Lithium-site mercury (Hg$_{Li}$) in ferroelectric lithium tantalate (1 in 8) was studied in HSE06@PBE, where its theoretical widest gap near the Fermi level equals 3.550 eV, its theoretical gap between filled and empty levels equals 1.058 eV, its net spin moment of the cell equals 1 μB and its largest spin moment on one atom equals 0.356 μB. In experiments on undoped LiTaO3 (R3c), the band gap is 4.64 eV (optical absorption edge). Mg5AlZn2 (space group Amm2) was studied in DFT (PBEsol) (remark: doubtful: it includes the strain energy of another functional's geometry), where its energy of mixing from Mg5Al3 and Mg5Zn3 in the Amm2 structure equals 6.068 meV/atom. Within rVV10, an ultrathin sheet of monoclinic Sc$_4$SeTe$_5$ (space group Cm, no. 8) (1 layer) is found to have an ionization potential of 5.36 eV. Within PBEsol+SOC, monoclinic GaInTe$_2$ (space group P2/m, no. 10) is found to have a density of states within about 0.4 eV of the Fermi level of 0.433 states/eV per atom. Aluminum-site titanium (Ti$_{Al}$) in trigonal Ga$_3$Al$_2$ScAs$_6$ (space group P31m, no. 157) (1 in 6) was studied in DFT (PBEsol) (remark: doubtful: the moment doesn't fit the electron count, so bands are partly filled on this k-mesh), where its net spin moment of the cell equals 0.750 μB and its largest spin moment on one atom equals 0.389 μB. Within MACE-MPA-0 (machine-learned potential), a sheet of TaWSe4 (space group Pmmn) (1 layer) (remark: doubtful: it includes the strain energy of another functional's geometry) is found to have a formation energy of -0.71 eV per atom. Within DFT (PBEsol), a neutral magnesium vacancy (V$_{Mg}$) in rhombohedral GaNi$_3$Mg$_2$ (space group R$\bar{3}$m, no. 166) (24-atom cell) is found to have a mean outward shift of the defect site's first shell of neighbours of -0.024 Å and a largest shift of a host atom of 0.621 Å. Within DFT-LDA, the (1 0 0) tetragonal Ru$_2$SrAs$_2$ surface (space group I4/mmm, no. 139) (6.3 Å film) is found to have a density of states within about 0.2 eV of the Fermi level of 0.643 states/eV per atom. Within MS2, an ultrathin sheet of Sb$_2$Se$_2$Te is found to have an electron affinity of 4.60 eV. Within DFT (PBE), zirconium-site molybdenum (Mo$_{Zr}$) in tetragonal PdFeZrSi$_2$ (space group I$\bar{4}$m2, no. 119) (1 in 5) is found to have a density of states within about 0.4 eV of the Fermi level of 0.640 states/eV per atom. TaMnIrAl (space group F-43m) was studied in SevenNet-l3i5 (machine-learned potential), where its shear modulus (Hill average) equals 20.61 GPa, its Young's modulus (Hill average) equals 59.61 GPa, its elastic constant C11 equals 187.0 GPa, its elastic constant C12 equals 183.5 GPa, its elastic constant C44 equals 60.61 GPa and its Poisson's ratio (Hill average) equals 0.446. A neutral selenium vacancy (V$_{Se}$) (site 1 of 3) in monoclinic aluminum selenide (space group Cc, no. 9) (30-atom cell, Al-rich) was studied in WC (remark: doubtful: it includes the strain energy of another functional's geometry), where its formation energy equals 0.58 eV. tetragonal Ca$_5$Sr$_3$ (space group I4/mmm, no. 139) was studied in DFT (PBE), where its transverse speed of sound in a polycrystal equals 1.864 km/s and its elastic Debye temperature equals 171.9 K. Iodine-site sulfur (S$_{I}$) in cesium hexaiodostannate double perovskite (1 in 24) was studied in DFT (PBE), where its lattice constant a equals 12.00 Å, its mean distance from the doped site to its nearest neighbour equals 2.430 Å and its change in volume per atom equals -1.151 %. Within DFT-LDA, the (100) surface of SnGe3 (space group Pmn21) (4.2 Å film, hydrogen-capped) is found to have an electron affinity of 2.96 eV. the (11$\bar{2}$0) CuPt-ordered In$_2$AsSb surface (6.6 Å film) was studied in vdW-DF-C09, where its ionization potential equals 4.70 eV. Within DFT (PBEsol), the (11$\bar{2}$0) rhombohedral Al$_2$AsSb surface (space group R3m, no. 160) (4.2 Å film) is found to have a mean distance to the nearest neighbour of 2.465 Å, a distance between the film's outermost nuclei of 2.915 Å and a shortest distance between two atoms of 2.404 Å. Within SevenNet-0 (machine-learned potential), TaNbAl6 (space group C2/m) is found to have a bulk modulus of 128 GPa. A neutral scandium vacancy (V$_{Sc}$) in orthorhombic Al$_2$ScLaO$_6$ (space group Imm2, no. 44) (40-atom cell) was studied in r2SCAN meta-GGA, where its theoretical widest gap near the Fermi level equals 3.865 eV and its theoretical gap between filled and empty levels equals 0.000 eV. Within BLYP, manganese-site vanadium in tetragonal MnRbSb (space group P4/nmm, no. 129) (under -1.5% of biaxial strain in the (001) plane (on the ordered crystal's own axes), 1 in 8) is found to have a net spin moment of the cell of 2 μB and a largest spin moment on one atom of 3.767 μB. the (0001) hexagonal TiGe surface (space group P6$_3$/mmc, no. 194) (12.7 Å film) was studied in DFT (PBEsol) (remark: doubtful: it includes the strain energy of another functional's geometry), where its surface energy equals 1.40 J/m². the (10$\bar{1}$0) hexagonal Laves phase Cr$_2$Ta surface (8.4 Å film) was studied in r2SCAN meta-GGA (remark: doubtful), where its density of states within about 0.2 eV of the Fermi level equals 1.159 states/eV per atom. Within DFT (PBE), the (0 1 0) monoclinic ZnSiS$_3$ surface (space group Cc, no. 9) (22.2 Å film) is found to have an ionization potential of 5.98 eV. The (11-20) surface of BAlAsSb (space group R3m) (5.8 Å film) was studied in r2SCAN meta-GGA, where its theoretical band gap equals 0.00 eV. Within DFT-LDA, an ultrathin sheet of triclinic MnSb$_2$F$_{12}$ (space group P$\bar{1}$, no. 2) (2 layers) is found to have a largest spin moment on one atom of 4.829 μB. Within PBEsol+D3(BJ), In substituting for Cd in wurtzite CdS (space group P63mc) (1 in 18) is found to have a theoretical widest gap near the Fermi level of 1.033 eV and a theoretical gap between filled and empty levels of 0.000 eV. Experiment gives undoped CdS (wurtzite, P63mc) a band gap of 2.5 eV (bulk). the (1 1 0) body-centered cubic molybdenum surface (13.4 Å film) was studied in revPBE, where its density of states within about 0.2 eV of the Fermi level equals 0.824 states/eV per atom. Within PBE+D3(BJ), a neutral sulfur vacancy (V$_{S}$) in trigonal HfSSe (space group P$\bar{3}$m1, no. 164) (24-atom cell) (remark: doubtful: the cell isn't fully relaxed) is found to have a net spin moment of the cell of 1.55 μB and a largest spin moment on one atom of 0.218 μB. the (1 1 0) cubic AgBa$_2$Sb surface (space group Fm$\bar{3}$m, no. 225) (11.6 Å film) was studied in DFT (PBEsol), where its mean distance to the nearest neighbour equals 3.436 Å, its distance between the film's outermost nuclei equals 8.656 Å and its shortest distance between two atoms equals 3.408 Å. the (0 0 1) rock salt titanium nitride surface (space group Fm$\bar{3}$m, no. 225) (8.5 Å film) was studied in DFT (PBEsol) (remark: doubtful: it includes the strain energy of another functional's geometry), where its surface energy equals 1.61 J/m². Within r2SCAN meta-GGA, a (0001) film of NbSi2 (about 9 Å thick, with Mo for the outermost Nb) is found to have a work function of 4.40 eV. the (0 0 1) B-tantala surface (space group C2/c, no. 15) (5.4 Å film) was studied in HSE06@PBE, where its theoretical smallest direct gap equals 4.564 eV. Experimentally, bulk Ta2O5 (Amm2) has a band gap of 4.0 eV (powder, diffuse reflectance).